| crystal | space group | case | method | result | lab value |
|---|---|---|---|---|---|
| Ga3BP4 | P-4m2 | Pmm2 ordering | GGA-PBEsol | total-energy difference E − E(ordered P-4m2) 0.046 meV atom⁻¹ | - |
| YCo5 | P6/mmm | - | GGA-PBEsol | electronic DOS in a window of about ±0.2 eV centered on the Fermi energy 1.515 states/eV per atom; spin polarization near the Fermi level -78.19 %; maximum local spin moment 1.565 Bohr magnetons | ordered moment 1.48 μB (for Co, 290 K, neutron powder diffraction) |